DFT results

Formula, Symmetry, System, Method, Calculated energy band gap [eV], lab value
Ga5InSb6, "P31m, no. 157", -, AM05, 0.00, -
GaAl3Sb3As, Pmm2, +1.5% biaxial strain in the (100) plane, GGA-PBEsol, 0.39, -
ZnFeSb, P4/nmm, -, r²SCAN+rVV10, 0.00, -
NaAcPb2SeS3, Immm, -, HSE, 1.49, -
Al3Ta, "P6_3/mmc, no. 194", -, HSE, 0.00, "Al3Ta (I4/mmm): band gap = 0 eV (metallic, no gap)"
LaYO2H2, P-4m2, -, HSE, 4.38, -
CaSr2S3, "P-3m1, no. 164", -, M05, 4.58, -
KBeSb, P-6m2, -, AM05, 0.68, -
La2P, "I4_1/amd, no. 141", -, GAM, 0.00, -
RbCdSbBr6, P312, -, r²SCAN, 3.31, -
Y3Ru2In, P4/mmm, -, WC, 0.00, -
CsLiZnF6, P312, +4.5% shear strain between [11-20] and [1-100], r²SCAN+SOC, 0.00, -
TaNO, C2/m, "-4.5% uniaxial strain along [001], other dimensions held", HISS+SOC, 4.09, "unstrained TaNO (C2/m): band gap = 2.03 eV (powder, optical)"
HfMgN2, "I-42d, no. 122", -, DD-RSH-CAM, 4.24, -
Al2CuNiCo, "P3m1, no. 156", -, r²SCAN, 0.00, -
In4N3P, "P3m1, no. 156", -, r²SCAN+D3(BJ), 0.00, -
Zr3Hf3C, "P1, no. 1", -, HSE, 0.00, -
ordered In0.5Al0.5N, "P3m1, no. 156", +1.6% uniaxial deformation along [1-100], LAK, 1.67, "In0.5Al0.5N (alloy, wurtzite, P63mc): optical gap = 2.56 eV (film, sputtered on sapphire, degenerate n-type 10^20-10^21 cm-3, Burstein-Moss shifted)"
KCdClBr2, P21/m, -, ωB97X, 8.83, -
SrBa2SeO6, "Fm-3m, no. 225", -, HSE, 4.72, -
Al6Cu2NiCoIr2, "I4mm, no. 107", -, HSE, 0.00, -
2H-SiC, -, +2.4% uniaxial deformation along [1-100], GW (G₀W₀@HSE06), 3.50, "unstrained SiC (2H, P63mc): band gap = 3.2 eV"
SiGe, P-6m2, -0.5% biaxial strain in the (0001) plane, GFN1-xTB (tight binding), 0.23, "Si0.5Ge0.5 (alloy, amorphous): optical gap = 1.43 eV (film, hydrogenated a-Si,Ge:H, about 50 at.% Ge, magnetron sputtered, Tauc plot)"
ordered Mg0.25Zn0.75Se0.5Te0.5, "P3m1, no. 156", -, HSE, 1.68, -